* CaLaGdCu6 (space group No. 191): DFT (r2SCAN) net magnetic moment 0.86 μB/atom
* KBaP (space group F-43m): DFT (PBEsol) bulk modulus 26 GPa
* Co3Pd2Pt3 (space group No. 156): EAM (force field) lowest optical phonon at the zone centre (negative if imaginary) 31.19 cm⁻¹
* InSn2 (space group No. 139): DFT (PBEsol) lattice constant a 3.241 Å, lattice constant c 15.01 Å, density 7.418 g/cm³, mean distance to the nearest neighbour 3.241 Å
* BaTiS3 (space group P4mm): MACE-MPA-0 (machine-learned potential) volume 22.8 Å³/atom; vs lab value: BaTiS3 (P63/mmc): volume = 22.92 Å³/atom (diffraction)
* CrPd2 (space group P21/m), +2.4% biaxial strain in the (001) plane: rMS-RPBEl density of states within about 0.4 eV of the Fermi level 0.987 states/eV per atom, largest spin moment on one atom 3.234 μB
* Kr (krypton) (space group No. 229): SCAN+rVV10 energy relative to the fcc structure 7.99 meV/atom
* Al5As4Sb (space group I-4): PET-OMAD-S (machine-learned potential) elastic constant C44 46.26 GPa, Poisson's ratio (Hill average) 0.264, Vickers hardness (empirical estimate) 5.319 GPa, longitudinal speed of sound in a polycrystal 5.346 km/s, transverse speed of sound in a polycrystal 3.026 km/s, elastic Debye temperature 347.3 K
* MnCo2Ge (space group Fm-3m), +2% biaxial strain in the (111) plane: HISS density of states within about 0.2 eV of the Fermi level 0.326 states/eV per atom, spin polarisation near the Fermi level -45.41 %, largest spin moment on one atom 4.248 μB; vs lab value: unstrained MnCo2Ge (Fm-3m): ordered moment = 3.25 μB (for Mn, XMCD)
* BaNiO3 (barium nickelate) (space group No. 186), +1% biaxial strain in the (10-10) plane: DFT (PBEsol) hole mass (harmonic mean over directions) 2.076 m_e, energy relative to the unstrained cell 1.057 meV/atom, mean in-plane stress, positive in tension 1.631 GPa
* Hf3Zr2CrN6 (space group P2/m), +2% uniaxial strain along [100], other dimensions held: PET-OMat-S (machine-learned potential) energy relative to the unstrained cell 5.370 meV/atom, uniaxial stress, positive in tension 7.433 GPa
* CaCoIn2 (space group No. 63): optPBE-vdW volume 21.9 Å³/atom